We ran r2SCAN+rVV10 on Cs2In3Sb3Te [Cm] and found that its volume is 39.0 Å^3/atom.
When Ra2CrWO6 [Cmc21] is calculated with r2SCAN+U+rVV10, the volume is 14.2 Å^3/atom.
As measured, CuBr (F-43m) has a volume of 23.09 Å³/atom (diffraction). We ran vdW-DF-cx on γ-CuBr and found that its volume is 22.3 Å^3/atom.
We ran r²SCAN on Ba2La2Co4O11 [Pmmm] and found that its volume is 12.7 Å^3/atom.